Crystal, Space group, Case, Method, Remark, Result, observed
Na₂LiBN₂, I4/mmm, -, PET-OMAD-S (machine-learned potential), without LO-TO splitting, top zone-centre optical mode 1674 cm⁻¹, -
AlLiTe₂, P3m1, -, hybrid DFT (HSE06), -, calculated VBM–CBM gap 1.23 eV, -
Pd₂ZrO₆, P3̄1m, -1% uniaxial strain along [1-100], DFT (r2SCAN), -, strain energy 0.766 meV per atom; applied uniaxial stress (σ > 0 for tension) -2.157 GPa, -
CaSrRa₂Br₈, C2/m, -, hybrid DFT (HSE06), -, calculated VBM–CBM gap 5.09 eV, -
Au₂Ba₅O₈, I4/mmm, -, DFT-PBEsol, doubtful, static k value 18.8, -
Sc₄GeSe₂P, P2/m, -, DFT (r2SCAN), without LO-TO splitting, top zone-centre optical mode 318 cm⁻¹, -
AlIn₃P₄, R3m, -, hybrid DFT (HSE06), -, volume per atom 24.3 A^3/atom, -
CuMg₄Si, I422, -, N12, -, volume per atom 17.7 A^3/atom, -
Al₇Ru, P2/m, -, HSEsol+SOC, -, calculated VBM–CBM gap 0.00 eV, -
Al₄S₄TeSe, Cm, -, rVV10, -, m_h* (harmonic average over directions) 0.398 mₑ; G_Hill 17.04 GPa; E_VRH 43.02 GPa; frequency of the highest optical mode at Γ in the computed cell 463.2 cm⁻¹; mixing energy relative to Al₂S₂Se and Al₂S₂Te in the C2/m structure 3.694 meV per atom; Poisson's ratio (Voigt–Reuss–Hill average) 0.263, -
FeMnS₂, P4̄m2, -, DFT (LDA), -, net spin moment 0.17 μB/atom, -
beta-Ga₂O₃, -, +3% biaxial strain in the (010) plane, DD-r²SCANH, -, calculated minimum vertical band gap 5.098 eV, "unstrained Ga2O3 (β, C2/m): smallest direct gap = 4.9 eV (ARPES)"
Ba2As, I4/mmm, +1.5% biaxial strain in the (100) plane, MS-B86bl, -, density of electronic states g(E) within roughly 0.2 eV on either side of the Fermi level 0.536 states/eV per atom, -
SnZnAg₂S₄, Pc, -, DFT (r2SCAN), -, formation enthalpy -0.52 eV atom⁻¹, -
PbPt₂Zr₂Si, R3m, -, DFT-PBEsol, -, compression modulus 149 GPa, -
hexagonal beta-CuCNS, -, +0.5% biaxial strain in the (10-10) plane, DFT (r2SCAN), -, calculated VBM–CBM gap 2.16 eV, unstrained CuCNS (P63mc): band gap = 3.6 eV
MgMn3STe3, Amm2, -, DFT (r2SCAN), not the ground state; without LO-TO splitting, top zone-centre optical mode 279 cm⁻¹, -
GaInNa₂H₄, Amm2, +0.8% uniaxial strain along [001], DFT (r2SCAN), -, strain energy 0.124 meV per atom; applied uniaxial stress (σ > 0 for tension) 0.306 GPa, -
AlGe₂Sb, I4̄2d, -, DFT-PBEsol, -, elastic stiffness coefficient c33 89.69 GPa; elastic stiffness coefficient c44 41.86 GPa; Poisson's ratio (Voigt–Reuss–Hill average) 0.256; Vickers hardness predicted by an empirical model 4.993 GPa; v_L (polycrystal) 4.657 km/s; isotropic aggregate V_S 2.668 km/s, -
AgBaBSe₃, C2/m, at 6 GPa, hybrid DFT (HSE06), -, unit-cell edge length a 11.30 Å; unit-cell parameter b 6.709 Å; c lattice constant 8.051 Å; mass density 6.002 g/cm³; mean nearest-neighbour (NN) spacing 2.241 Å; average nearest-neighbor distance at the 5-coordinate Ag site 2.801 Å, -
Cd₂SSe, P4̄m2, +3% biaxial strain in the (110) plane, PET-OMAD-S (machine-learned potential), -, volume per atom 26.7 A^3/atom, -
Sn₂WZrSe₃S₅, P1, -, DFT-PBEsol, -, Debye temperature from elastic constants 218.8 K, -
Y2O3, C2/m, -, hybrid DFT (HSE06), -, volume per atom 13.4 A^3/atom, Y2O3 (Ia-3): volume = 14.81 Å³/atom (diffraction)
GaCuRhMg, Pmmm, -, HISS, doubtful: it relaxed to a cell whose proportions differ from the given one's by over 8%, volume per atom 13.9 A^3/atom, -